Calculated properties

At the DFT-PBEsol level, orthorhombic Ag3Cu3Sn2 (Pmm2) (biaxially strained by +1.5% in the (001) plane, cell otherwise fixed) shows an electronic DOS in a window of about ±0.2 eV centered on the Fermi energy of 0.265 states/eV per atom, an E(ε) − E(0) of 4.857 meV per atom and a half-trace of the in-plane stress tensor (compression negative) of 3.301 GPa.
At the PET-OMat-S (machine-learned potential) level, trigonal Ti3W3Al2C4 (P3m1) shows a VRH shear modulus G of 111.9 GPa, a Young's modulus E in the Hill approximation of 279.9 GPa, a C11 of 316.1 GPa, a C12 of 88.90 GPa, a C13 of 139.9 GPa and a C33 of 318.6 GPa.
At the DFT-PBEsol level, zinc-blende SiGe ([111] axis strained uniaxially by -2%) shows a volume per atom of 21 Å³ per atom.
According to PBE+D3(BJ), ZnCl2 (R-3m) (at 0.5 GPa) has a lattice parameter along the a axis of 3.543 angstrom, a lattice constant c of 17.23 angstrom, a ρ_calc of 3.625 g/cm^3, a mean distance to the closest neighbouring atom of 2.464 angstrom, a minimum first-shell coordination distance d_min of Zn of 2.464 angstrom and a first-shell Zn bond distance (max.) of 2.464 angstrom. In the lab, ZnCl2 (phase not stated) at ambient pressure shows a density of 2.9 g/cm³ (298 K).
At the PET-OMAD-S (machine-learned potential) level, hexagonal NbSiC2 (P63mc) shows a ΔE_f of 0.1 eV atom⁻¹.
According to DFT-PBEsol, orthorhombic Mn3CoNi2P3 (Amm2) (remark: doubtful: it includes the strain energy of another functional's geometry) has a ΔE_f of -0.6 eV atom⁻¹.
At the optB88-vdW level, cubic KH (Fm-3m) shows a volume per atom of 22 Å³ per atom. Experimentally, KH (Fm-3m) has a volume of 23.15 Å³/atom (diffraction).
At the DFT-PBE level, cubic BP shows a Poisson's ratio ν_H in the Hill approximation of 0.126, an empirical Vickers hardness estimate of 24.42 GPa, a speed of sound (longitudinal, polycrystalline) of 11.33 km/s, a transverse wave speed c_T in a polycrystalline solid of 7.410 km/s and a θ_D from elastic constants of 1062 K. In the lab, it shows a Poisson's ratio of 0.19, a microindentation hardness of 37 GPa (sphalerite, low-temperature form) and a Debye temperature of 982 K.